Simulation summary

ScMn3ZnO8 (P6_3mc); DFT (r2SCAN); computed gap between filled and empty bands at the mesh's k-points, which can be wider than the band gap (0 if under 0.1 eV) 0.00 eV
CrMnO4 (Cmmm), ε_[100] = -1.5%, uniaxial; DFT (PBEsol); density of states within about 0.2 eV of the Fermi level 0.342 states/eV per atom; spin polarisation near the Fermi level -65.18 %; largest spin moment on one atom 2.128 μB; energy relative to the unstrained cell 3.121 meV/atom; uniaxial stress, positive in tension -7.294 GPa
MgO (P6_3mc); DFT (PBE); formation energy -2.6 eV/atom [expt.: MgO (periclase, Fm-3m): formation enthalpy = -601.7 kJ/mol (298 K, coarse crystals)]
LiTaO3 (R3c), at 12 GPa; GLLB-SC; computed band gap 6.7 eV [expt.: LiTaO3 (R3c) at ambient pressure: band gap = 4.64 eV (optical absorption edge)]
K3P (P63/mmc), +3.6% shear strain between [1-100] and [0001]; PBE0; computed band gap 1.5 eV
MgZn2O3 (P3m1), P3m1 order with 17% unlike pairs; DFT (PBEsol) (remark: doubtful: it includes the strain energy of another functional's geometry); energy relative to the P3m1 order with 33% unlike pairs 2.488 meV/atom
β-TaRu; AM05; volume 15 Å³/atom [expt.: volume = 16.19 Å³/atom (diffraction)]
Hf3V2N5 (R-3m), +3% biaxial strain in the (0001) plane; DFT (LDA); density of states within about 0.2 eV of the Fermi level 0.546 states/eV per atom
CsLaTi2Se6 (P-6m2); PET-OMat-S (machine-learned potential) (remark: without LO-TO splitting); highest zone-center phonon 344 cm-1
rhombohedral KNbO3 (R3m), +1% uniaxial strain along [0001]; GW (G0W0@PBE); computed smallest direct gap 4.899 eV
Ta2WMoSi8 (Cmm2), -2% biaxial strain in the (100) plane; DFT (PBE); density of states within about 0.4 eV of the Fermi level 0.233 states/eV per atom; energy relative to the unstrained cell 19.71 meV/atom; mean in-plane stress, positive in tension -11.64 GPa
HfZrO4 (P-3m1), +6.75% shear strain between [1-100] and [11-20]; PBE+D3(BJ); computed band gap 4.1 eV
ScAl2As3 (P-6m2); DFT (PBE); formation energy -0.6 eV/atom
Mg3ZnO4 (Pm-3m); DFT (r2SCAN) (remark: doubtful: it includes the strain energy of another functional's geometry); energy relative to the R-3m structure -2.48 meV/atom
delafossite CuRhO2 (R-3m); optB88-vdW; electron effective mass 0.55 m_e
Ga4NPAs2 (R3m); DFT (PBEsol); volume 19 Å³/atom